{"compound": "tetragonal Mo₂RhPt", "space_group": "P4/mmm", "system": "neutral Rh_Mo, 32 atoms/cell", "method": "DFT (r2SCAN)", "mean outward relaxation of the nearest neighbours around the defect [angstrom]": 0.006, "maximum displacement of a host atom from its unrelaxed position [angstrom]": 0.029}
{"compound": "(110)-oriented orthorhombic RbUAuTe₃ surface", "space_group": "Cmcm", "system": "4.2-Å-thick slab", "method": "DFT-PBEsol", "ionization energy [eV]": 3.89}
{"compound": "monoclinic Ga₅AlAs₅Sb", "space_group": "Cm", "system": "neutral Hᵢ, 36 atoms/cell", "method": "r²SCAN+rVV10+SOC", "calculated largest gap near EF [eV]": 0.671, "calculated E_gap (HOMO-LUMO) [eV]": 0.000}
{"compound": "Ga5Al3N6As2", "space_group": "P3m1", "system": "neutral As-on-Ga antisite (site 5 of 5), 48-atom cell, from the pure elements", "method": "SCAN+rVV10", "remark": "doubtful: it includes the strain energy of another functional's geometry", "energy of formation [eV]": 2.77}
{"compound": "tetragonal ordered Ga₀.₄Al₀.₆N", "space_group": "I4/mmm", "method": "DFT-PBEsol", "calculated direct band gap [eV]": 2.799, "experiment": "Ga0.4Al0.6N (alloy, wurtzite, P63mc): band gap = 4.72 eV (film, 295 K, optical transmission)"}
{"compound": "(100)-oriented orthorhombic Fe₂PdAl₂B₂ surface", "space_group": "Cmmm", "system": "7.2-Å-thick slab", "method": "hybrid DFT (HSE06)", "calculated band gap [eV]": 0.00}
{"compound": "Ti6PtTe2", "space_group": "P-62m", "system": "neutral Te vacancy, 27-atom cell", "method": "optB88-vdW", "DOS near EF (about ±0.4 eV) [states/eV per atom]": 1.095}
{"compound": "Ag3PSe4", "space_group": "Pmn21", "system": "Bi substituting for P, 1 in 4", "method": "PET-OMat-S (machine-learned potential)", "substitutional energy [eV]": 0.57}
{"compound": "rutile GeO₂", "space_group": "P4₂/mnm", "system": "Nb_Ge, substituted fraction x = 1/16", "method": "DD-r²SCANH", "remark": "doubtful", "calculated largest gap near EF [eV]": 2.450, "experiment": "undoped GeO2 (rutile, P42/mnm): band gap = 4.68 eV (10 K, optical absorption)"}
{"compound": "(101)-oriented tetragonal Ra₂TeF₂ surface", "space_group": "I4/mmm", "system": "8.5-Å-thick slab", "method": "PET-MAD-S 1.6 (machine-learned potential)", "E_surf [J/m^2]": 0.48}
{"compound": "tetragonal RuIr₅Ga₄", "space_group": "P4/mmm", "method": "DFT (r2SCAN)", "formation enthalpy [eV per atom]": -0.29}
{"compound": "tetragonal Zn₂TiO₄", "system": "Ag_Zn (6-fold site), substituted fraction x = 1/8", "method": "r²SCAN+D3(BJ)", "remark": "doubtful: it includes the strain energy of another functional's geometry", "substitutional energy [eV]": 3.84}
{"compound": "orthorhombic Ca₄NAsTe", "space_group": "Cmcm", "system": "P_As, substituted fraction x = 1/4", "method": "DFT (LDA)", "remark": "doubtful: it includes the strain energy of another functional's geometry", "substitutional energy [eV]": 0.31}
{"compound": "Hg2ZnO3", "space_group": "Cmc21", "system": "neutral Zn vacancy, 36-atom cell", "method": "r²SCAN+D3(BJ)", "remark": "doubtful: the moment doesn't fit the electron count, so bands are partly filled on this k-mesh", "total magnetization of the cell [μB]": 0.831, "maximum atom-resolved spin moment [μB]": 0.193}
{"compound": "orthorhombic MgCu₂SiS₄", "space_group": "Pmn2₁", "system": "Re_Cu, substituted fraction x = 1/8", "method": "hybrid DFT (HSE06)", "calculated largest gap near EF [eV]": 1.171, "calculated E_gap (HOMO-LUMO) [eV]": 1.171, "total magnetization of the cell [μB]": 2, "experiment": "undoped MgCu2SiS4 (Pmn21): optical gap = 3.2 eV (at an unstated temperature, by diffuse reflectance)"}
{"compound": "Zr2AuAg", "space_group": "I4/mmm", "system": "Pt substituting for Au, 1 in 8", "method": "SG4", "substitutional energy [eV]": -0.66}
{"compound": "(001)-oriented orthorhombic MgNb₂S₄ surface", "space_group": "Pnnm", "system": "8.4-Å-thick slab", "method": "DFT (LDA)", "remark": "doubtful: it includes the strain energy of another functional's geometry", "E_surf [J/m^2]": 1.83}
{"compound": "(100)-oriented orthorhombic RuB₂ surface", "system": "10.0-Å-thick slab", "method": "DFT-PBEsol", "DOS near EF (about ±0.2 eV) [states/eV per atom]": 0.282}
{"compound": "monoclinic NaRuPb₂O₆", "space_group": "P2₁/c", "method": "DFT-PBEsol", "remark": "doubtful", "formation enthalpy [eV per atom]": -1.17}
{"compound": "Cu2Al3", "space_group": "P-3m1", "system": "Rh substituting for Al (6-fold site), 1 in 18", "method": "DFT (r2SCAN)", "a [angstrom]": 4.117, "unit-cell edge length c [angstrom]": 4.949, "average bond length at the dopant site (6 nearest neighbors) [angstrom]": 2.643, "atomic volume change ΔΩ/Ω0 [%]": -0.148}
{"compound": "TiNbPdZn", "space_group": "P4mm", "system": "(110) surface, 5.9 Å film", "method": "DFT (r2SCAN)", "E_vac − EF [eV]": 4.03}
{"compound": "rhombohedral NiAgCu₂", "space_group": "R3m", "method": "DFT-PBEsol", "remark": "doubtful", "maximum atom-resolved spin moment [μB]": 0.246}
{"compound": "tetragonal Sr₂MnCu₃As₄", "space_group": "P4̄m2", "system": "P_As (site 2 of 3), substituted fraction x = 1/16", "method": "DFT-PBEsol", "remark": "not the ground state", "substitutional energy [eV]": -0.08}
{"compound": "triclinic In₅Ga₂AsSb₆", "space_group": "P1", "method": "hybrid DFT (HSE06)", "calculated E_gap (HOMO-LUMO) [eV]": 0.134}